Simulation summary

Task: estimate the revPBE+D3 result for cubic strontium aluminum niobate (Sr₂AlNbO₆) [Fm3̄m].
Answer: volume 11.9 Å³/atom

Q: What does revTPSS give for lawrencite (iron dichloride) (remark: it relaxed far from the starting structure)?
A: The volume is 26.4 Å³/atom.
Experiment gives it a volume of 21.91 Å³/atom (diffraction).